Calculated properties

WMoSSe3 in P3m1, neutral Se on the W site (Se_W), 24-atom host supercell, chemical potentials taken from the elemental phases by SevenNet-0 (machine-learned potential) (remark: doubtful: it includes the strain energy of another functional's geometry) → formation energy 4.1 eV
B1 lead(II) sulfide, neutral Pb vacancy (V_Pb), 32-atom cell, Pb-rich growth conditions by TPSS (remark: doubtful) → formation energy 2.5 eV
ordered PdTe0.5Se1.5, 2D sheet by PBE → computed band gap 1.2 eV
HfZrTiN3 in P3m1, S on the N site (S_N) (next to 3 Hf and 3 Zr), doped with 8.33% sulfur by PBEsol → density of states within about 0.4 eV of the Fermi level 0.365 states/eV per atom
ordered Zr0.5Ti0.5O2 in P21, (001) surface plane, thickness t = 5.1 Å by PBE → electron affinity 1.9 eV
Ga2Al2P3As in Pmm2 by HSE06@PBE → computed widest gap near the Fermi level 2.050 eV, computed gap between filled and empty levels 2.050 eV
TiVMo2S8 in P-1 by rVV10 → volume 18 Å³ per atom
PtNi2Si6 in P-3m1, (11-20) surface plane, thickness t = 5.9 Å by r2SCAN → computed band gap 0.0 eV
HfO2, (100) film, about 7 Å thick by HSE06 → electron affinity 1.6 eV
β-mercury sulfide in F-43m, (110) surface plane, thickness t = 22.9 Å by HSE06 → computed smallest direct gap 0.852 eV; vs expt.: HgS (F-43m): optical gap 0.54 eV (film, absorption edge from transmission and reflection)
Zn2Sn2Se3Te3 in Cm, 2D sheet, 2L by PBEsol+D3(BJ) → density of states within about 0.2 eV of the Fermi level 0.348 states/eV per atom
Mg4GeSiO8 in P3m1, neutral Mg vacancy (V_Mg) (site 1 of 2), 28 atoms/cell by PBEsol → mean outward shift of the defect site's first shell of neighbours 0.136 Å, largest shift of a host atom 0.163 Å
Ga3As2Sb in I-4m2, (100) surface plane, thickness t = 8.2 Å by MACE-MPA-0 (machine-learned potential) → surface energy 0.5 J/m²
ZrGeO4 in I41/a, (001) surface, 5.3 Å film by PBEsol → surface energy 1.1 J/m²
CuYOS in R3m, (11-20) surface plane, thickness t = 11.4 Å by HSEsol → computed band gap 2.6 eV
hexagonal gallium telluride, 2D sheet, 2L by LDA → ionization energy 5.0 eV; vs expt.: GaTe (C2/m): ionisation energy 4.95 eV
Al4PAs3 in Cm by r2SCAN → volume 22 Å³ per atom
AuAg3In2 in Pm by r2SCAN → lattice constant a 5.206 Å, lattice constant b 4.852 Å, lattice constant c 5.224 Å, density 10.96 g/cm³, mean distance to the nearest neighbour 2.923 Å, mean distance from Au to its 12 nearest neighbours 2.988 Å
tantala in Cmmm, (010) surface plane, thickness t = 12.9 Å by r²SCAN+rVV10 → electron affinity 4.5 eV; vs expt.: Ta2O5 (phase not stated): electron affinity 3.3 eV
MgZn5Se3Te3 in P3m1, neutral interstitial H atom (H_i), 36 atoms/cell by r2SCAN (remark: doubtful) → net spin moment of the cell 0.163 μB, largest spin moment on one atom 0.022 μB
rutile MoO2 in P42/mnm, (001) surface, 7.9 Å film by PBEsol → density of states within about 0.2 eV of the Fermi level 0.545 states/eV per atom
chalcopyrite copper indium diselenide in I-42d by HSE06 → computed band gap 0.6 eV; vs expt.: band gap 1.04 eV (chalcopyrite)
GaAl2Sb3 in P3m1, neutral Ga vacancy (V_Ga), 24 atoms/cell by PBE → computed widest gap near the Fermi level 0.572 eV, computed gap between filled and empty levels 0.000 eV
C49-titanium disilicide, (001) surface plane, thickness t = 3.6 Å by BLYP → work function 3.7 eV; vs expt.: TiSi2 (Fddd): work function 3.95 eV